DFT results

formula; symmetry; case; experiment; method; remark; result
tetragonal BiCuSb; I4mm; fixed CuInSb cell; -; HSE06+D3(BJ); doubtful; average Fermi velocity 10.04 10⁵ m/s
Mg2BiSbO6; R-3; -; -; r2SCAN; -; electron effective mass 0.79 m0
D019 Fe3Ga; P63/mmc; +2% uniaxial strain along [0001], other dimensions held; unstrained Fe3Ga (Fm-3m): ordered moment = 2.18 μB (for Fe, 298 K, site D); LDA; -; "density of states within about 0.2 eV of the Fermi energy 0.851 states/eV per atom; spin polarisation near the Fermi level 19.10 %; largest on-site spin moment 2.048 Bohr magnetons; E(ε) − E(0) 4.488 meV atom⁻¹; uniaxial stress σ (positive in tension) 6.859 GPa"
hematophanite (ClFe3O8Pb4); -; pressure: 3 GPa; ClFe3O8Pb4 (P4mm) at ambient pressure: volume = 14.70 Å³/atom (diffraction); r2SCAN; -; volume per atom 14.4 Å3/atom